| formula | symmetry | system | measured | functional | remark | result |
|---|---|---|---|---|---|---|
| rhombohedral Ir3Te4 | R-3m | under biaxial strain of -0.8% in the (11-20) plane | - | r2SCAN meta-GGA | - | electronic density of states near the Fermi level (within about 0.2 eV) 0.861 states/eV per atom; E(ε) − E(0) 0.736 meV atom⁻¹; average in-plane stress (tensile positive) -0.706 GPa |
| Cu3Se2 | R32 | at 4 GPa | - | r2SCAN+SOC | - | electronic density of states near the Fermi level (within about 0.2 eV) 0.808 states/eV per atom |
| tetragonal CuCo2Ti3 | P4/mmm | [001]–[100] shear strain: +0.75% | - | HSEsol | - | electronic density of states near the Fermi level (within about 0.2 eV) 0.845 states/eV per atom; E(ε) − E(0) 0.137 meV atom⁻¹; shearing stress (τ) 0.396 GPa |
| hcp lithium metal | P63/mmc | - | Li (Im-3m): shear modulus 4.4 GPa (Voigt-Reuss-Hill average of measured elastic constants), Young's modulus 10.7 GPa (298 K, Hill average of elastic constants measured by nanoindentation) | HSE06 hybrid DFT | - | electronic density of states near the Fermi level (within about 0.2 eV) 0.415 states/eV per atom; average electron speed at the Fermi level 9.486 10⁵ m/s; arithmetic mean of the Voigt and Reuss shear moduli 5.63 GPa; E_VRH 14.82 GPa; elastic stiffness coefficient c11 23.42 GPa; elastic stiffness coefficient c12 12.68 GPa |
| monoclinic Sn3Cu4Au2 | C2/m | - | - | r2SCAN meta-GGA | - | electronic density of states near the Fermi level (within about 0.2 eV) 0.279 states/eV per atom |
| cubic Pt7Rh | Fm-3m | lattice parameters set to RhLi7 values | - | r2SCAN meta-GGA | - | electronic density of states near the Fermi level (within about 0.2 eV) 1.999 states/eV per atom |
| orthorhombic GaCoLaSi | Cmcm | - | - | r2SCAN meta-GGA | - | electronic density of states near the Fermi level (within about 0.2 eV) 0.801 states/eV per atom |
| orthorhombic Cr2Nb2TaN5 | Imm2 | under an applied pressure of 15 GPa | - | GGA-PBEsol | - | electronic density of states near the Fermi level (within about 0.2 eV) 0.483 states/eV per atom; spin polarization near the Fermi level 15.31 %; maximum atom-resolved spin moment 2.036 μB |
| rhombohedral CrB3 | R-3m | lattice parameters set to VB3 values | - | HSE06 hybrid DFT | - | electronic density of states near the Fermi level (within about 0.2 eV) 0.237 states/eV per atom |
| tetragonal ZnAu5Na | I-4m2 | lattice parameters set to SrAu5Zn values | - | r2SCAN+rVV10 | doubtful: the k-mesh, or the interpolation on it, may be too coarse | electronic density of states near the Fermi level (within about 0.2 eV) 0.242 states/eV per atom |
| hexagonal AlIrLu | P-62m | under biaxial strain of -3.6% in the (0001) plane | - | TM | - | electronic density of states near the Fermi level (within about 0.2 eV) 0.771 states/eV per atom; average in-plane stress (tensile positive) -1.501 GPa |
| orthorhombic CuPdTi4 | Cmmm | - | - | r2SCAN meta-GGA | - | electronic density of states near the Fermi level (within about 0.2 eV) 0.598 states/eV per atom; relative energy vs. the P4/mmm polymorph 1.73 meV atom⁻¹ |
| tetragonal Al4Co3 | I4/mmm | - | - | r2SCAN meta-GGA | - | electronic density of states near the Fermi level (within about 0.2 eV) 0.268 states/eV per atom; spin polarization near the Fermi level -5.72 %; arithmetic mean of the Voigt and Reuss shear moduli 95.41 GPa; E_VRH 235.4 GPa; elastic stiffness coefficient c11 215.3 GPa; elastic stiffness coefficient c12 110.8 GPa |
| tetragonal In3HgSr | I4mm | - | - | r2SCAN+D3(BJ)+SOC | - | electronic density of states near the Fermi level (within about 0.2 eV) 0.220 states/eV per atom |
| CdZnO2 | I41/amd | - | - | GGA-PBEsol | - | electronic density of states near the Fermi level (within about 0.2 eV) 0.129 states/eV per atom |
| orthorhombic Nb4Ta3Hf | Cmmm | - | - | GGA-PBEsol | - | electronic density of states near the Fermi level (within about 0.2 eV) 1.551 states/eV per atom |
| La2Sb | I4/mmm | +3.6% biaxial strain in the (001) plane, other dimensions held | - | r2SCAN meta-GGA | - | electronic density of states near the Fermi level (within about 0.2 eV) 1.321 states/eV per atom; E(ε) − E(0) 29.77 meV atom⁻¹; average in-plane stress (tensile positive) 3.674 GPa |
| Si3Se4 | C2/m | - | - | r2SCAN meta-GGA | - | electronic density of states near the Fermi level (within about 0.2 eV) 0.294 states/eV per atom |
| hexagonal V3CrC2N2 | P-6m2 | - | - | GGA-PBEsol | - | electronic density of states near the Fermi level (within about 0.2 eV) 0.710 states/eV per atom; spin polarization near the Fermi level -7.74 %; maximum atom-resolved spin moment 0.253 μB |
| hexagonal nickel trialuminide | P63/mmc | - | - | HSE03 | - | electronic density of states near the Fermi level (within about 0.2 eV) 0.361 states/eV per atom |
| rhombohedral Sn3In2Ni3 | R-3m | - | - | HSE06 hybrid DFT | - | electronic density of states near the Fermi level (within about 0.2 eV) 0.337 states/eV per atom |
| hexagonal hafnium diboride | - | ε_[0001] = +1%, uniaxial | - | r2SCAN meta-GGA | - | electronic density of states near the Fermi level (within about 0.2 eV) 0.098 states/eV per atom; E(ε) − E(0) 1.237 meV atom⁻¹; applied uniaxial stress (σ > 0 for tension) 4.277 GPa |
| trigonal NiRh5 | P-3m1 | - | - | PBEsol+SOC | - | electronic density of states near the Fermi level (within about 0.2 eV) 1.431 states/eV per atom; maximum atom-resolved spin moment 0.465 μB; maximum absolute local orbital moment 0.050 μB |
| rhombohedral SbBTe | R-3m | - | - | r2SCAN+rVV10 | - | electronic density of states near the Fermi level (within about 0.2 eV) 0.390 states/eV per atom |